DFT results

Within MS0, GaAlBP3 [Cm, No. 8] is found to have a calculated direct band gap of 1.788 eV.
NaVN2 [Fd-3m, No. 227] was studied in SG4, where its calculated direct band gap equals 0.598 eV.
In experiments on unstrained YVO4 (I41/amd), the band gap is 3.7 eV (phosphor host, Eu activated). YVO4 (yttrium orthovanadate) [I4_1/amd, No. 141] (-2% isotropic strain within the (100) plane) was studied in SCAN+rVV10, where its calculated direct band gap equals 3.465 eV.
Experiment gives ZrO2 (tetragonal, P42/nmc) a smallest direct gap of 5.87 eV (film, nanostructure, 5 nm layers in Al2O3 nanolaminate, Al2O3 absorption subtracted, optical transmission and reflection). Within DFT-PBEsol, ZrO2 (zirconium dioxide) [P4_2/nmc, No. 137] is found to have a calculated direct band gap of 4.095 eV.
Within DFT-HSE06, ordered Zn0.5Cd0.5Se0.5Te0.5 [P3m1, No. 156] is found to have a calculated direct band gap of 1.709 eV.
Within HSE12s, alpha-Zn2V2O7 [C2/c] (on the lattice of Ni2V2O7) is found to have a calculated direct band gap of 4.452 eV.
Within PBE0, Ba2AlSiP [P2_1/m, No. 11] is found to have a calculated direct band gap of 1.576 eV.
AgPbOBr [P4/nmm] (at 1 GPa) was studied in DD-RSH-CAM, where its calculated direct band gap equals 1.986 eV.
SiTe (silicon monotelluride) [Cmc2_1, No. 36] (initial space group Cmc21) was studied in DFT-HSE06, where its calculated direct band gap equals 1.119 eV.
C22H14N2 [P2_1/c, No. 14] (at p = 1 GPa) was studied in DD-RSH-CAM, where its calculated direct band gap equals 3.549 eV.
CF5NS2 [P-1, No. 2] was studied in sX-LDA, where its calculated direct band gap equals 4.464 eV.
Experiment gives CdZn3O4 (alloy, P63mc) a band gap of 2.46 eV (film, near-band-edge luminescence). CdZn3O4 [R-3m] (+2% biaxial strain in the (0001) plane) was studied in DFT-HSE06, where its calculated direct band gap equals 1.909 eV and its optical transition energy (median) equals 8.790 eV.